DFT results

With PBE, we obtain for a δ-zinc chloride(100) slab (6.4 Å thick film) an electron affinity of 2.97 eV.
Calculations on lead substituting for indium (Pb_In) (site 1 of 2) in Ga2In2SSe3 (P3m1) (25% Pb doping) with r2SCAN+D3(BJ) (remark: doubtful) yield a net spin moment of the cell of 0.216 μB and a largest spin moment on one atom of 0.030 μB.
With LDA, we obtain for Pt2GeSi (Pmc21) a lattice constant a of 3.647 Å, a lattice constant b of 5.969 Å and a lattice constant c of 5.615 Å.
With LDA, we obtain for a neutral aluminum-site vacancy (V_Al) (next to 4 P) in ordered AlP0.75As0.25 (Amm2) (32-atom supercell at -1.2% (001) epitaxial strain) a mean outward shift of the defect site's first shell of neighbours of -0.126 Å and a largest shift of a host atom of 0.165 Å.
Calculations on a (100) film of CuAl2 (thickness ~9 Å, Co replacing the outermost Al atoms) with r2SCAN yield a calculated band gap of 0.00 eV.
With LAK, we obtain for a neutral Al-on-Nb antisite in NbWAl6 (Cmmm) (32-atom cell) a density of states within about 0.4 eV of the Fermi level of 0.301 states/eV per atom.
With LDA, we obtain for tin substituting for indium (Sn_In) in In2Sc5N7 (Immm) (substituted fraction x = 1/4) a calculated widest gap near the Fermi level of 0.883 eV and a calculated gap between filled and empty levels of 0.000 eV.
With PBE, we obtain for the neutral nitrogen self-interstitial (N_i) in theta-tantalum nitride (36-atom supercell, N-rich conditions) a formation energy of 4.51 eV.
With vdW-DF2, we obtain for Ta substituting for Mo in Nb2WMoS8 (Pmm2) (1 in 4) (remark: doubtful) a density of states within about 0.4 eV of the Fermi level of 0.473 states/eV per atom.
With PBEsol, we obtain for a B2 AlIr(110) slab (10.6 Å thick film) a density of states within about 0.2 eV of the Fermi level of 0.358 states/eV per atom.
Calculations on a (110) film of TiFe (about 8 Å thick) with PBEsol yield a density of states within about 0.2 eV of the Fermi level of 0.948 states/eV per atom.
With r2SCAN, we obtain for a delafossite copper gallium oxide(11-20) slab (R-3m) (4.5 Å thick film) a calculated smallest direct gap of 0.866 eV. Experiment gives bulk CuGaO2 (Pna21) a band gap of 1.47 eV (powder, diffuse reflectance absorption edge).
With HSE03, we obtain for a β-tin telluride(001) slab (18.9 Å thick film) (remark: doubtful: the step to a band edge, which was taken from another method's bands, may not hold here) a calculated band gap of 0.39 eV. Experiment gives bulk SnTe (Fm-3m) a band gap of 0.2 eV.
With LAK, we obtain for neutral antisite magnesium on the silver sublattice (Mg_Ag) (site 1 of 2) in Ag3Mg (I4/mmm) (simulation box of 32 atoms) a density of states within about 0.4 eV of the Fermi level of 0.256 states/eV per atom.
With PBEsol, we obtain for an ordered ZrSi0.5Ge0.5(100) slab (Pmn21) (3.8 Å thick film) a mean distance to the nearest neighbour of 2.603 Å, a distance between the film's outermost nuclei of 2.318 Å and a shortest distance between two atoms of 2.479 Å.
With PBEsol, we obtain for the (111) surface of fluorite-type CoSi2 (Fm-3m) (18.4 Å film) a work function of 5.15 eV. As measured, CoSi2 (Fm-3m) has a work function of 4.55 eV (polycrystal).
Calculations on HfZrO4 (Pban) with HSE06@PBE yield a calculated widest gap near the Fermi level of 6.247 eV and a calculated gap between filled and empty levels of 6.247 eV.
Calculations on a neutral carbon-site vacancy (V_C) in ordered Sn0.75Si0.25C (P-43m) (simulation box of 32 atoms) with HSE06 (remark: doubtful) yield a net spin moment of the cell of 0.474 μB and a largest spin moment on one atom of 0.068 μB.
With HSE06@PBE, we obtain for a sheet of orthorhombic germanium monosulfide (4-layer-thick film) an electron affinity of 3.32 eV. In the lab, GeS (Pnma) shows an electron affinity of 4.11 eV (photoemission ionisation energy minus band gap).
Calculations on a sheet of FeMnTe2 (P-4m2) (layer number N = 1) with MACE-MPA-0 (machine-learned potential) (remark: doubtful: it includes the strain energy of another functional's geometry) yield a formation energy of -0.08 eV/atom.
With MACE-MPA-0 (machine-learned potential), we obtain for a NiAs-type chromium antimonide(10-10) slab (6.7 Å thick film) a surface energy of 0.84 J/m2.
Calculations on a wurtzite zinc selenide(10-10) slab (P63mc) (13.8 Å thick film) with HSE06@PBE yield a calculated smallest direct gap of 2.659 eV. In experiments on bulk ZnSe (wurtzite, P63mc), the band gap is 2.8 eV (0 K, direct).
Calculations on eta-Sn4Au (Ccce) with LDA yield a density of states within about 0.2 eV of the Fermi level of 0.425 states/eV per atom.
With PBEsol, we obtain for In2YN3 (P-3m1) a volume of 13.1 Å³/atom.
With PBE, we obtain for Sn2Si5C (P-42m) a calculated band gap of 0.00 eV.
Calculations on the (001) face of lautite (CuAsS) (Pnma) (8.0 Å thick film) with r2SCAN yield a work function of 5.02 eV.
With PET-OMat-S (machine-learned potential), we obtain for a PbYPS(110) slab (P4/mmm) (5.8 Å thick film) a surface energy of 0.36 J/m2.
Calculations on a sheet of SnSSe (C2/m) (layer number N = 1) with PBE0@PBE yield a calculated band gap of 2.41 eV. When SnSSe (alloy, P-3m1) is measured, the band gap is 1.59 eV (nanostructure, diffuse reflectance).
Calculations on the (010) surface of Ga4AlAs5 (Cm) (8.2 Å film) with PBE yield a surface energy of 0.58 J/m2.
With r2SCAN+D3(BJ)-ATM, we obtain for a Zn3SnMg2S3Se3(10-10) slab (P31m) (18.1 Å thick film) an electron affinity of 3.33 eV.
With PBE+D3, we obtain for an AlGa2SbAs2(11-20) slab (P3m1) (8.3 Å thick film) an electron affinity of 4.04 eV.
Calculations on SnCSi10 (C222) with optB88-vdW (remark: doubtful: the gap is so narrow that the bands may be inverted) yield a mean electron effective mass of 0.25 m_e.